Crystal  Symmetry  Theory  Remark  Result  lab value
cadmoindite (cadmium indium sulfide)  -  DFT-HSE06  -  calculated direct band gap 2.34 eV; calculated E_gap with SO coupling 2.21 eV  smallest direct gap = 2.5 eV (300 K, reflectivity), band gap = 2.3 eV (thiospinel, powder, UV-vis/NIR diffuse reflectance)
monoclinic rubidium rhodizonate (RbC₃O₃)  C2/m, No. 12  DFT-HSE06  -  calculated direct band gap 1.56 eV; calculated E_gap with SO coupling 1.56 eV  -
YInTe2  R-3m  DFT-HSE06  -  calculated direct band gap 1.24 eV; calculated E_gap with SO coupling 0.16 eV  -
tetragonal Al₂CuAsSe₂  I4̄m2, No. 119  DFT-r2SCAN  -  calculated direct band gap 1.14 eV  -
monazite-type neodymium arsenate  -  DFT-r2SCAN  4f levels left out  calculated direct band gap 5.02 eV  -
tetragonal AlAuZn₂S₄  I4̄2m, No. 121  DFT-PBEsol  -  calculated direct band gap 1.36 eV  -
In2GaSb3  I-4m2  DFT-HSE06  -  calculated direct band gap 0.37 eV; calculated E_gap with SO coupling 0.11 eV  -
trigonal gadolinium iron borate (GdFe₃(BO₃)₄)  P3₁21, No. 152  r²SCAN+U  -  calculated direct band gap 2.69 eV  -